{"compound": "ordered Hf0.5Zr0.5O2", "space_group": "P-4m2, #115", "method": "vdW-DF-cx", "remark": "doubtful", "directional harmonic mean hole mass ⟨1/mh*⟩⁻¹ [m₀]": 1.587}
{"compound": "ScInGa2O6", "space_group": "R3, #146", "system": "under biaxial strain of +2.4% in the (0001) plane, other dimensions fixed", "method": "PBE", "average nearest-neighbour interatomic distance [Å]": 2.066, "distance from indium to the closest atom in its first coordination shell [Å]": 2.151, "longest In–neighbour distance in the first coordination sphere [Å]": 2.340}
{"compound": "KLiAu2S2", "space_group": "Amm2, #38", "system": "+1.6% equibiaxial strain in (001)", "method": "HSE06@PBE", "calculated minimum vertical band gap [eV]": 2.990}
{"compound": "ScYO3", "space_group": "P3m1, #156", "method": "PBEsol", "atomic volume [Å3/atom]": 12.1}
{"compound": "MoO2", "space_group": "Fm-3m", "lab value": "MoO2 (P21/c): formation enthalpy -588 kJ/mol (298 K)", "method": "SCAN", "remark": "doubtful: it includes the strain energy of another functional's geometry", "E_form [eV per atom]": -2.04}
{"compound": "Hg2ZnTe3", "space_group": "Imm2, #44", "system": "-2.25% [100] uniaxial strain", "method": "PBE0", "remark": "doubtful: the step to a band edge, which was taken from another method's bands, may not hold here", "calculated Eg [eV]": 0.00}
{"compound": "W2MoTaS8", "space_group": "P-6m2", "method": "GFN1-xTB (tight binding)", "remark": "without LO-TO splitting", "highest phonon wavenumber at q = 0 (without LO–TO splitting) [cm-1]": 443}
{"compound": "α-bismuth", "lab value": "volume 35.38 Å³/atom (diffraction)", "method": "PBEsol", "atomic volume [Å3/atom]": 34.4}
{"compound": "SnC (tin carbide)", "space_group": "P6_3mc, #186", "system": "-3% [1-100] uniaxial strain", "method": "WC", "atomic volume [Å3/atom]": 16.1}
{"compound": "willemite-II silicon nitride", "lab value": "Si3N4 (cubic spinel, Fd-3m): band gap 4.8 eV (powder, soft X-ray absorption and emission spectroscopy)", "method": "rev-vdW-DF2", "calculated minimum vertical band gap [eV]": 4.214}
{"compound": "Ti3S2", "space_group": "R32, #155", "method": "LDA", "atomic volume [Å3/atom]": 15.6}
{"compound": "Ti2PtNiSi2", "space_group": "P2_1/m, #11", "method": "MACE-MPA-0 (machine-learned potential)", "E_form [eV per atom]": -0.93}
{"compound": "Nb2TaMoP4", "space_group": "P-6m2", "method": "r²SCAN+rVV10", "density of states within about 0.4 eV of the Fermi energy [states/eV per atom]": 0.315}
{"compound": "CaAl2Si2", "space_group": "P-3m1, #164", "system": "+1% equibiaxial strain in (0001)", "method": "PBE", "wavenumber of the lowest-lying optical phonon at the Brillouin zone centre (negative if imaginary) [cm-1]": 113.3}
{"compound": "TaCrC2", "space_group": "P-6m2, #187", "system": "pressure: 10 GPa", "method": "PBE", "density of states within about 0.2 eV of the Fermi energy [states/eV per atom]": 0.646, "average Fermi velocity [10⁵ m/s]": 3.660}
{"compound": "Ti", "space_group": "P6/mmm", "lab value": "Ti (P63/mmc): Debye temperature 430 K (approximate value)", "method": "GFN1-xTB (tight binding)", "Debye temperature from elastic constants [K]": 389.4}